Sr2NbTiO6 (P4/mmm) ((001) in-plane biaxial strain of -1.5%) was studied in DFT-PBEsol, where its electronic density of states near the Fermi level (within about 0.2 eV) equals 0.184 states/eV per atom, its energy difference ΔE with respect to the unstrained lattice equals 7.821 meV per atom and its ⟨σ∥⟩ (tension positive) equals -6.745 GPa. Mg2SSe (P-4m2) ((001) in-plane biaxial strain of -2%) was studied in GW (G0W0 from LDA), where its theoretical band gap equals 3.98 eV. Within LAK, WMo (Cmmm) (+1.5% strain applied along the [001] axis) is found to have a theoretical band gap of 0.00 eV. Within DFT-PBEsol, Ag (silver) is found to have a volume of 16.6 Å³/atom. Experimentally, it has a volume of 17.05 Å³/atom (293 K, diffraction). Na3FeO4 (sodium ferrate(V)) (Pmn21) ((001) in-plane biaxial strain of +1.6%) was studied in HSE03, where its maximum local spin moment equals 2.496 Bohr magnetons. Within TPSS, TiCoAl4 (R-3m) is found to have an electronic density of states near the Fermi level (within about 0.2 eV) of 0.795 states/eV per atom. CuZn2GaS4 (I-42m) was studied in DFT-PBEsol, where its lowest optical-branch frequency at the BZ center (negative for an imaginary mode) equals 86.17 1/cm. W3VS4Te4 (P3m1) was studied in PBE+D3(BJ), where its volume equals 20.2 Å³/atom. Within PET-OMat-S (machine-learned potential), Ga5PSb4 (R3m) is found to have a volume of 28.1 Å³/atom. Within DFT-PBE, Sr2RuNbO6 (I4/m) ((001) in-plane biaxial strain of -0.75%) is found to have an electronic density of states near the Fermi level (within about 0.2 eV) of 0.347 states/eV per atom, a near-EF spin polarization of -65.22 % and a maximum local spin moment of 0.637 Bohr magnetons. Within MACE-MPA-0 (machine-learned potential), Si2GeSn (Cm) (-1.2% uniaxial strain along [100]) is found to have an energy difference ΔE with respect to the unstrained lattice of 0.895 meV per atom and a σ (uniaxial, tension positive) of -0.975 GPa. K2AgF4 (potassium tetrafluoroargentate(II)) (C2/m) was studied in DFT (LDA) (remark: doubtful), where its electronic density of states near the Fermi level (within about 0.4 eV) equals 0.429 states/eV per atom. RbBrF6 (rubidium hexafluorobromate) (R-3) was studied in SevenNet-l3i5 (machine-learned potential), where its formation energy from the elements equals -1.60 eV per atom. Within DFT-PBEsol, Ba2ScTaO6 (Pmm2) (remark: doubtful) is found to have an electron effective mass of 0.47 m₀. BeFeNi2 (P4/mmm) ((001) in-plane biaxial strain of +0.75%) was studied in DFT-PBE, where its volume equals 10.1 Å³/atom. NiMn (P-6m2) was studied in DFT-PBE (remark: doubtful), where its formation energy from the elements equals 0.07 eV per atom. Within DFT-PBE, PtAgAu2 (P2/m) is found to have a volume of 17.2 Å³/atom. Within RPBE+SOC, TiN (Fm-3m) (on the lattice of ZrN) is found to have a theoretical band gap of 0.00 eV. When unstrained TiN (phase not stated) is measured, the band gap is 0 eV (metallic, no gap). Within DFT-PBE, VCo2 (P-3m1) is found to have a formation energy from the elements of 0.06 eV per atom. Within DFT-PBEsol, Ca6MnN5 (P63/mcm) (no spin) is found to have a lattice constant a of 6.150 angstrom, a lattice constant c of 12.17 angstrom, a D_calc of 3.043 g/cm³ and an average nearest-neighbour interatomic distance of 2.171 angstrom. When Ca6MnN5 (P63/mcm) is measured, a = 6.227, c = 12.312 Å (powder X-ray diffraction). Hf2MoN3 (P-3m1) ((0001) in-plane biaxial strain of +1.2%) was studied in DFT-r2SCAN, where its strain along the (0001) plane normal equals -1.435 %. Within PBE0@PBE, HfZr3O8 (P-4m2) is found to have a theoretical band gap of 6.86 eV. Within DFT-r2SCAN, BaAl2HfO6 (P4/mmm) (external pressure of 5 GPa) is found to have a lattice constant a of 3.714 angstrom, a lattice constant c of 7.386 angstrom, a D_calc of 7.592 g/cm³, an average nearest-neighbour interatomic distance of 1.980 angstrom, a shortest Ba–neighbor distance in the first coordination shell of 2.626 angstrom and a d_max from Ba to its first coordination shell of 2.825 angstrom. Within DFT-PBEsol, HfZrNbN3 (I4mm) ((110) in-plane biaxial strain of +2%) is found to have an energy difference ΔE with respect to the unstrained lattice of 17.28 meV per atom and a ⟨σ∥⟩ (tension positive) of 11.98 GPa.